Within r2SCAN meta-GGA, Nb₂AlC MAX phase [P6₃/mmc, #194] is found to have an electron-phonon resistivity at 300 K of 16 micro-ohm cm. Experimentally, it has a resistivity of 29 μΩ cm (300 K). AlB2-type TiB2 [P6/mmm] was studied in DFT (PBEsol), where its electron-phonon resistivity at 300 K equals 6 micro-ohm cm. In experiments on it, the resistivity is 9 μΩ cm (298 K). Within DFT (PBEsol), Ta [Im-3m] (at 1.5 GPa) is found to have an electron-phonon resistivity at 300 K of 12 micro-ohm cm. Measurements on Ta (Im-3m) at ambient pressure find a resistivity of 12.6 μΩ cm (273 K). ZrWAlC [P6̄m2, #187] was studied in DFT (PBEsol), where its electron-phonon resistivity at 300 K equals 67 micro-ohm cm. HfZr₂C₃ [I4/mmm, #139] (constrained to the HfTa₂C₃ lattice) was studied in DFT (PBEsol), where its electron-phonon resistivity at 300 K equals 10 micro-ohm cm. Within DFT (PBEsol), Cu₂Al₃ [P3̄m1, #164] (-1% biaxial strain parallel to (0001)) is found to have an electron-phonon resistivity at 300 K of 7 micro-ohm cm. hcp Sc (under 4.5 GPa) was studied in DFT (PBEsol), where its electron-phonon resistivity at 300 K equals 39 micro-ohm cm. When Sc (α, P63/mmc) at ambient pressure is measured, the resistivity is 56.2 μΩ cm (298 K). Within DFT (PBEsol), WPtGe₂ [Fm3̄m, #225] is found to have an electron-phonon resistivity at 300 K of 14 micro-ohm cm.